Stillinger-Weber (force field) run on Cd3STeSe (Pmm2), 1 + 1 superlattice finished: shear modulus (Hill average) = 28.49 GPa, Young's modulus (Hill average) = 72.06 GPa, Poisson's ratio (Hill average) = 0.265, longitudinal speed of sound in a polycrystal = 3.999 km/s, transverse speed of sound in a polycrystal = 2.262 km/s, elastic Debye temperature = 244.8 K
DFT (PBE) run on Cd₂SeTe (No. 129), superlattice period 4 + 4 (remark: doubtful: the k-mesh, or the interpolation on it, may be too coarse) finished: density of states within about 0.4 eV of the Fermi level = 0.254 states/eV per atom
rev-vdW-DF2 run on dibismuth tritelluride, 2D sheet, 180°-twisted bilayer with Te directly above non-interfacial Te (remark: doubtful) finished: ionization energy = 5.2 eV
DFT (PBEsol) run on Mg2ZnCdHg2Te6 (Pmn21), 2 + 2 superlattice finished: formation energy = -0.4 eV/atom
PBE+D3(BJ) run on Al2TeSe, sheet (remark: doubtful) finished: ionization energy = 5.2 eV
DFT (PBE) run on CoPd₃SSeTe₂ (No. 156), superlattice period 1 + 1 finished: density of states within about 0.4 eV of the Fermi level = 0.695 states/eV per atom
PET-OMat-S+D3(BJ) (machine-learned potential) run on TiSe2, sheet, two layers, turned 180°, Se over Ti finished: binding energy of the two layers = 0.443 J/m²
PET-OMAD-S+D3(BJ) (machine-learned potential) run on Mo2W2S4Se3Te (Pm), 2 + 2 superlattice finished: volume = 18 Å³/atom
DFT (PBE) run on Mg4ZnCdAs4 (P-4m2), 1 + 1 superlattice finished: density = 4.519 g/cm³, mean distance to the nearest neighbour = 2.664 Å, lattice constant a = 3.933 Å, lattice constant c = 13.65 Å, mean distance from Cd to its 4 nearest neighbours = 2.748 Å, mean distance from Zn to its 4 nearest neighbours = 2.551 Å
HSE06 hybrid DFT run on elemental silicon finished: theoretical band gap = 1.2 eV; vs measured: band gap 1.12 eV (cubic, 298 K)
MACE-MPA-0 (machine-learned potential) run on Pd2NiPtGe4 (Pm), 2 + 2 superlattice finished: formation energy = -0.4 eV/atom
PBE+D3(BJ) run on gallium monotelluride, 2D sheet finished: lattice constant a = 4.072 Å, mean distance to the nearest neighbour = 2.561 Å, height between the outermost atoms = 5.016 Å
DFT (PBE) run on nickel ruthenium silicide (NiRuSi₄) (No. 129), superlattice period 2 + 2 finished: theoretical band gap = 0.0 eV
MACE-MPA-0+D3(BJ) (machine-learned potential) run on AlGaP2 (P-4m2), 2 + 2 superlattice finished: volume = 20 Å³/atom
DFT (PBEsol) run on Pd-Fe compound PdFe₂ (No. 139) (remark: doubtful: it includes the strain energy of another functional's geometry) finished: formation energy = 0.0 eV/atom
PBE+D3(BJ) run on SbScSeTe₂, 2D sheet, 2L, θ = 180°, Te atop Se finished: lattice constant a = 4.054 Å, mean distance to the nearest neighbour = 2.874 Å, height between the outermost atoms = 16.85 Å, spacing of the two layers' centres = 9.945 Å
DFT (PBE) run on lanthanum cobalt nickel germanide (LaCoNiGe₂) (No. 129), superlattice period 1 + 1 finished: density of states within about 0.4 eV of the Fermi level = 0.815 states/eV per atom, spin polarisation near the Fermi level = 3.85 %, largest spin moment on one atom = 0.615 μB
DFT (PBEsol) run on cobalt nickel silicide (CoNiSi₄) (No. 123), superlattice period 1 + 1 finished: volume = 13 Å³/atom
DFT (PBE) run on CCrFeN (No. 156), superlattice period 4 + 4 finished: volume = 10 Å³/atom
DFT-LDA run on Cs2CdPbF6 (R-3m), 2 + 2 superlattice finished: mean electron effective mass = 0.51 m_e
PET-MAD-S 1.6+D3(BJ) (machine-learned potential) run on Zn2PI, sheet, two layers, turned 180°, I over P finished: binding energy of the two layers = 0.228 J/m²
DFT-LDA run on PbTl2GeTe2, sheet (remark: doubtful: it includes the strain energy of another functional's geometry) finished: formation energy = 0.1 eV/atom
PET-MAD-S 1.6 (machine-learned potential) run on wurtzite mercury(II) sulfide (No. 186) finished: volume = 26 Å³/atom; vs measured: HgS (F-43m): volume 25.05 Å³/atom (diffraction)
PBE+D3(BJ) run on diantimony triselenide, 2D sheet, parallel-stacked bilayer with Se directly above non-interfacial Se finished: lattice constant a = 4.013 Å, mean distance to the nearest neighbour = 2.833 Å, height between the outermost atoms = 16.28 Å, spacing of the two layers' centres = 9.406 Å